DFT results

Ru2Rh (P63/mmc) / DFT-r2SCAN / cell volume per atom 14 Å³/atom
Hg3AsSe4Br (No. 186) / DFT-HSE06 / computed electronic band gap 1.9 eV [observed: band gap = 2.1 eV (optical absorption)]
KSrBi (Pnma) / r²SCAN+rVV10 / cell volume per atom 41 Å³/atom
BaReO4Br (No. 31) / DFT-r2SCAN / magnetic moment per atom 0.0 μ_B/atom
MnZrV2O8 (No. 119) / r²SCAN+U / crystal density 4.34 g/cm^3 / signed distance to the hull of all other phases (positive above) 5 meV/atom
Sr3BrF5 (No. 63) / DFT-PBE / formation energy -3.6 eV atom⁻¹
RbK2CrO4 (No. 121) / r²SCAN+U / crystal density 3.08 g/cm^3
HgReCl6 (No. 149) / r²SCAN+rVV10 / crystal density 4.71 g/cm^3 / signed distance to the hull of all other phases (positive above) 7 meV/atom / atomization energy per atom 2.96 eV atom⁻¹
YFeB4 (No. 65), treated as non-magnetic / DFT-r2SCAN / incompressibility 222 GPa
YbCrAs (P4/nmm) / DFT-r2SCAN / cell volume per atom 20 Å³/atom
KCrO2 (No. 122) / DFT-r2SCAN / highest magnetic moment on any atom 2.33 Bohr magnetons / saturation magnetic polarisation Js 0.58 T / energy by which FM order is favored over the best competing order 39 meV per magnetic atom
Li5Mn4O10 (No. 5) / r²SCAN+U / crystal density 4.06 g/cm^3 / signed distance to the hull of all other phases (positive above) 46 meV/atom
Ti2O3(SO4) (No. 43) / DFT-r2SCAN / magnetic moment per atom 0.0 μ_B/atom
Fe2RhIrAl (No. 107) / DFT-r2SCAN / crystal density 10.96 g/cm^3 / atomization energy per atom 5.64 eV atom⁻¹ / density of states at the Fermi energy 0.328 per eV per atom
AlTaP2N6 (No. 15) / DFT-r2SCAN / magnetic moment per atom 0.0 μ_B/atom
CaCuSn (No. 194) / DFT-PBE / formation energy -0.4 eV atom⁻¹